Calculated properties

Compound	Symmetry	System	Method	Remark	Result	experiment
LaCdPS	R-3m, #166	+3.6% shear, axes [0001] and [1-100]	SOGGA	-	electron effective mass 0.20 electron masses	-
KGe6	Cmcm	-	PBEsol	-	computed band gap 0.0 eV	-
PdGeO3	C2/m, #12	-	HSE06	-	onset of strong absorption (10 per μm) 4.368 eV; reflectance at 589 nm 13.65 %; refractive index at 589 nm 2.172; extinction coefficient at 589 nm 0.000; refractive index at 193 nm 3.067; extinction coefficient at 193 nm 1.135	-
Ca3AsClBr2	P4/mmm, #123	-	r2SCAN	-	volume 29 Å³ per atom	-
AsAlNSb	P3m1	on the lattice of InAlNSb	r2SCAN	-	mean distance to the nearest neighbour 2.168 Å; mean distance from the As site to its 3 nearest neighbours 2.277 Å	-
Pd3Au8 intermetallic	C2/m, #12	-	MS-PBEl	-	density of states within about 0.4 eV of the Fermi level 0.335 states/eV per atom	-
CuPbSeF	P4/nmm	-	r2SCAN	-	elastic Debye temperature 205.8 K	-
Ba2AlNbO6 (barium aluminum niobium oxide)	Fm-3m, #225	-	vdW-DF2	-	volume 14 Å³ per atom	-
Hf8CoPd3 intermetallic	P4/mmm, #123	-	r2SCAN	-	density of states within about 0.4 eV of the Fermi level 0.721 states/eV per atom; largest spin moment on one atom 0.000 μB	-
HgGa2Te2Se2	P1, #1	-	SevenNet-l3i5 (machine-learned potential)	-	formation energy -0.4 eV per atom	-
Co3N	P6322	spins alternating (0001) planes	PBEsol	-	magnetic moment 0.0 μB per atom	-
Tl2GeSe3	P-1, #2	-	TPSSh	-	computed band gap 1.7 eV	band gap = 1.7 eV (triclinic)
MgCdCo2O4	Cmmm	-	PBEsol+DMFT	-	largest lasting moment of a d shell in the paramagnet 2.891 μB; largest instantaneous moment of a d shell 2.910 μB	-
MnFe2Co4Pt2 intermetallic	P3m1, #156	(0001) in-plane biaxial strain of -1%	PBEsol	-	strain normal to the (0001) plane 0.860 %	-
SrPdCu4 intermetallic	P-6m2, #187	(0001) in-plane biaxial strain of -0.75%	N12	-	volume 16 Å³ per atom	-
CuGeP2	Cm, #8	-	SevenNet-0 (machine-learned potential)	-	volume 19 Å³ per atom	-
InAl4As4Sb	I-4m2, #119	(001) in-plane biaxial strain of +0.8%	HSE06	-	strain normal to the (001) plane -0.789 %	-
Mn3FeAl4 intermetallic	P4/mmm, #123	-	LDA (VWN)	-	density of states within about 0.2 eV of the Fermi level 0.806 states/eV per atom; spin polarisation near the Fermi level -54.19 %; largest spin moment on one atom 1.990 μB	-
Ti2Mo2CN	Imm2, #44	-	optB88-vdW	-	volume 13 Å³ per atom	-
scheelite LuVO4	-	under uniaxial strain of +1% in the [110] direction	PET-MAD-S 1.6 (machine-learned potential)	-	volume 11 Å³ per atom	unstrained LuVO4 (I41/amd): volume = 12.80 Å³/atom (298 K, diffraction)
In7AlSb8	Pmm2	-3% uniaxial strain along [001]	r2SCAN	-	lattice constant c 12.49 Å	-
LaC2 (lanthanum carbide)	C2/m, #12	-	HSE06	-	density of states within about 0.2 eV of the Fermi level 0.095 states/eV per atom	-
CuV2O6	P-1	-2.4% biaxial strain in the (001) plane, other dimensions held	r2SCAN	-	largest spin moment on one atom 0.658 μB; energy relative to the unstrained cell 8.321 meV/atom; mean in-plane stress, positive in tension -4.707 GPa	unstrained CuV2O6 (triclinic, P-1): ordered moment = 0.7 μB (for Cu, 0 K, powder neutron diffraction with NMR extrapolation)
Ga3TeSe2	C2/m, #12	-	HSE12	-	computed band gap 2.2 eV	-
MgHgPt3Si	R3m	-	PBEsol	-	volume 16 Å³ per atom	-
Mg2Cd2ZnO5 (magnesium cadmium zinc oxide)	Cm, #8	-	PBEsol	-	electron effective mass 0.19 electron masses	-
C3H6N8	P-1, #2	1.5 GPa	r2SCAN	doubtful	electron effective mass 4.16 electron masses	-
Rb4WO5	I4	-	HSE06	-	density 4.854 g/cm³; mean distance to the nearest neighbour 2.213 Å; lattice constant a 8.424 Å; lattice constant c 5.840 Å; mean distance from the Rb site to its 5 nearest neighbours 2.873 Å	-
FeAg2CuO4 (iron silver copper oxide)	P2/m, #10	-	MACE-MPA-0 (machine-learned potential)	-	volume 13 Å³ per atom	-
SnSi4 (tin silicide)	I-4m2, #119	+2% equibiaxial strain in (001), other strain components zero	PET-MAD-S 1.6 (machine-learned potential)	-	energy relative to the unstrained cell 9.281 meV/atom; mean in-plane stress, positive in tension 3.147 GPa	-
GaAlN2 (gallium aluminum nitride)	Cm, #8	-	AM05	-	computed band gap 3.0 eV	-
Ru2PtAl3 intermetallic	P4/mmm, #123	20 GPa	SevenNet-l3i5 (machine-learned potential)	-	volume 13 Å³ per atom	-